1. CrAs₂Se₆ (R3): r2SCAN+rVV10 volume 25.6 Å³ per atom
2. Sr₂Au₃AlSi₄ (P4̄m2): PBEsol volume 19.4 Å³ per atom
3. CH₆N₄O₄ (P2₁/c): rVV10 volume 8.7 Å³ per atom [experimental value: volume 9.09 Å³/atom (296 K, diffraction)]
4. CoCu₆Al₇ (P2/m), +1.5% biaxial strain in the (001) plane: PET-OMat-S (machine-learned potential) volume 13.0 Å³ per atom
5. AgGaSeSO₈ (C2/m), C2/m order with 0% unlike pairs: PBEsol volume 13.0 Å³ per atom
6. silver tetracyanoborate (P4̄3m), -1.6% uniaxial strain along [001]: r²SCAN volume 18.9 Å³ per atom
7. Ir4CoAl5 (P4/mmm), +2.4% biaxial strain in the (001) plane: SevenNet-0 (machine-learned potential) volume 13.4 Å³ per atom
8. cubic perovskite strontium tin oxide, +1.5% biaxial strain in the (111) plane: rigid-ion Morse (force field) volume 13.7 Å³ per atom [experimental value: unstrained SrSnO3 (Pnma): volume 13.07 Å³/atom (diffraction)]
9. Ba3CaSn2O9 (P-3m1), -3% biaxial strain in the (10-10) plane: MACE-MPA-0 (machine-learned potential) volume 15.3 Å³ per atom
10. Ti₃Cu₄ (I4/mmm), -1.2% biaxial strain in the (001) plane: EAM (force field) (remark: doubtful: it relaxed to a cell whose proportions differ from the given one's by over 8%) volume 14.4 Å³ per atom [experimental value: unstrained Ti3Cu4 (I4/mmm): volume 13.86 Å³/atom (diffraction)]
11. BaZrAs₂ (P6₃/mmc), -1% biaxial strain in the (10-10) plane: PBEsol volume 25.5 Å³ per atom
12. Cs4AuH3 (Pmmm): r²SCAN volume 37.4 Å³ per atom